First-principles data

crystal	symmetry	system	theory	remark	result	measured
IrNi2Cu	I4/mmm	-	SCAN	-	density of states within about 0.4 eV of the Fermi energy 1.059 states/eV per atom; spin polarization near the Fermi level -15.98 %; maximum spin magnetic moment on a single atom 0.787 μ_B	-
GaAlPAs	Pmm2	-	PBEsol	-	unit-cell parameter a 3.933 Å; b-axis lattice constant 3.936 Å; c 5.558 Å; theoretical density 3.910 g/cm3; mean NN distance 2.394 Å; shortest P–neighbor distance in the first coordination shell 2.380 Å	-
ordered Sc₀.₆In₀.₄N	I4/mmm	+2% biaxial strain in the (001) plane	PBEsol	-	relative change in the (001) interplanar spacing -1.481 %	-
HfTiGe₂Si₂	F222	-1% uniaxial strain along [100]	PBEsol	-	distance from Ge to its farthest first-shell neighbor 2.899 Å; mean lateral strain ε_lat 0.188 %	-
CdSn₃O₄	P4mm	-	PBE	-	calculated direct gap Eg,dir 1.325 eV	-
Co₃In₂Te₂	R3̄m	-	PBE	doubtful: it includes the strain energy of another functional's geometry	E_f 0.1 eV/atom	-
ordered Si₀.₅Sn₀.₅	P6₃mc	-	MACE-MPA-0 (machine-learned potential)	-	compression modulus 66 GPa	-
wurtzite zinc sulfide	P6₃mc	+2.25% uniaxial strain along [0001]	r2SCAN	-	min. optical phonon freq. at Γ (imag. as negative) 73.71 1/cm	-
CdMnTe2	Cm	+1.5% uniaxial strain along [100]	PBEsol	-	unit-cell parameter a 7.789 Å; b-axis lattice constant 4.472 Å; c 7.723 Å; theoretical density 5.555 g/cm3; mean NN distance 2.702 Å; shortest Mn–neighbor distance in the first coordination shell 2.671 Å	-
In₂AlAsSb₂	F222	-	TPSS	-	density of states within about 0.2 eV of the Fermi energy 0.416 states/eV per atom	-
calcium chloride (CaCl₂)	Fm3̄m	-	PBE0@PBE	-	calculated energy gap 7.2 eV	CaCl2 (Pnnm): band gap = 10.5 eV (single crystal, XPS and quantum yield)
zinc blende indium nitride	-	-	TPSS	-	cell volume per atom 16 A^3/atom	InN (P63mc): volume = 15.39 Å³/atom (diffraction)
NiIn	P3m1	on the lattice of AgIn	PBEsol	-	magnetic moment 0.1 μ_B/atom	-
MgCuO₂	P3m1	-	CHGNet 0.3.0 (machine-learned potential)	-	Voigt–Reuss–Hill shear modulus 18.16 GPa; E_VRH 51.38 GPa; elastic tensor component C11 147.1 GPa; elastic tensor component C12 108.7 GPa; elastic tensor component C13 88.14 GPa; elastic tensor component C33 95.72 GPa	-
NaLaHf₂O₆	P4/mmm	-	r2SCAN0	-	calculated energy gap 6.3 eV	-
Na₂Pt	P6₃/mmc	+1.5% biaxial strain in the (10-10) plane, other dimensions held	PBE	-	strain energy per atom 1.395 meV/atom; mean biaxial stress (tension positive) 0.881 GPa	-
Zn₅S₃SeTe	Imm2	-	WC	-	calculated direct gap Eg,dir 1.311 eV	-
TiV₂NbO₈	Pm	+3% uniaxial strain along [001]	PBEsol	-	density of states within about 0.4 eV of the Fermi energy 0.319 states/eV per atom; spin polarization near the Fermi level 46.09 %; maximum spin magnetic moment on a single atom 0.929 μ_B; strain energy per atom 1.762 meV/atom; uniaxial stress (tension positive) 1.363 GPa	-
PdNi3GeSi3	Pm	+2% biaxial strain in the (100) plane	SCAN	-	density of states within about 0.2 eV of the Fermi energy 0.285 states/eV per atom; strain energy per atom 9.444 meV/atom; mean biaxial stress (tension positive) 4.932 GPa	-
Ta3SbO10	Pmm2	+1.2% uniaxial strain along [001]	PBEsol	-	unit-cell parameter a 3.827 Å; b-axis lattice constant 3.853 Å; c 13.18 Å; theoretical density 7.043 g/cm3; mean NN distance 1.934 Å; shortest O–neighbor distance in the first coordination shell 1.877 Å	-
LiMn₂S₄	Fd3̄m	-	PBE	doubtful	density of states within about 0.4 eV of the Fermi energy 0.489 states/eV per atom; spin polarization near the Fermi level -66.64 %	-
BiVN₂F₂	Cmmm	+2.25% shear strain between [001] and [100]	LDA	-	density of states within about 0.2 eV of the Fermi energy 0.471 states/eV per atom; spin polarization near the Fermi level 40.96 %; maximum spin magnetic moment on a single atom 0.946 μ_B; strain energy per atom 1.631 meV/atom; shear stress 1.753 GPa	-
BaSrTi2O6	Fm-3m	+1.2% biaxial strain in the (001) plane	PBE	doubtful	hole effective mass (harmonic mean over directions) 1.177 m_e	-
BaPdNiAs₂	I4̄m2	-	PBEsol	-	E_f -0.7 eV/atom	-